| Compound | Symmetry | System | Functional | Remark | V/N [Å³ per atom] | experiment |
|---|---|---|---|---|---|---|
| Hf5TiN6 | P-3m1 | - | SevenNet-l3i5 (machine-learned potential) | - | 11.4 | - |
| rock-salt ScC | - | - | DFT (PBEsol) | - | 12.5 | - |
| PbHfO3 | P4mm | - | DFT (PBE) | - | 14.7 | PbHfO3 (Pbam): volume 14.10 Å³/atom (100 K, diffraction) |
| YBr | P-3m1 | - | rVV10 | - | 30.7 | - |
| ordered AlAs0.5Sb0.5 | P3m1 | - | WC | - | 26.4 | - |
| NbW2MoS8 | Pmm2 | +1% biaxial strain in the (010) plane | r2SCAN+D3(BJ) | - | 18.5 | - |
| ordered Ta0.5Nb0.5Sb | P1 | Cm atomic arrangement | DFT (PBEsol) | - | 20.7 | - |
| ordered W0.5Mo0.5O3 | P4/n | ε_[100] = -1.5%, uniaxial | PET-OMat-S (machine-learned potential) | - | 14.0 | - |
| HfGeSiO6 | P2 | - | MACE-MPA-0 (machine-learned potential) | - | 18.3 | - |
| L12 PtCu3 | - | - | DFT (PBE) | - | 13.0 | - |
| TaNbO5 | I4mm | - | DFT (PBE) | - | 19.2 | - |
| Au | Im-3m | - | CHGNet 0.3.0 (machine-learned potential) | - | 18.2 | Au (Fm-3m): volume 16.96 Å³/atom (diffraction) |
| Ga6AlN7 | C2/m | - | DFT (PBE) | - | 9.5 | - |
| CaMgF4 | P4/mmm | - | DFT (PBE) | - | 12.3 | - |
| ordered Si0.5Ge0.5 | P-3m1 | - | DFT (PBEsol) | - | 21.3 | - |
| Cr2HfCN2 | I4/mmm | - | MACE-MPA-0 (machine-learned potential) | not the ground state | 10.1 | - |
| Mg3PAs | Cmme | - | PET-MAD-S 1.6 (machine-learned potential) | - | 22.4 | - |
| RbCl | P63/mmc | - | PET-MAD-S 1.6 (machine-learned potential) | - | 44.6 | RbCl (Fm-3m): volume 35.63 Å³/atom (diffraction) |
| hexagonal CsMgCl3 | P6_3/mmc | - | revTPSS | - | 29.3 | - |
| W2SeO9 | P4/mmm | at 3 GPa | DFT (PBE) | - | 13.5 | - |
| spinel CdIn2S4 | - | - | DFT (PBE) | - | 24.3 | volume 22.48 Å³/atom (diffraction) |
| SnGe9Si2 | P3m1 | (0001) plane strained biaxially by +1.2% | DFT (PBEsol) | - | 23.7 | - |
| MgHfO3 | I4/mcm | - | SevenNet-0 (machine-learned potential) | - | 12.5 | - |
| fcc Nb | - | - | PW91 | - | 18.7 | Nb (Im-3m): volume 17.98 Å³/atom (diffraction) |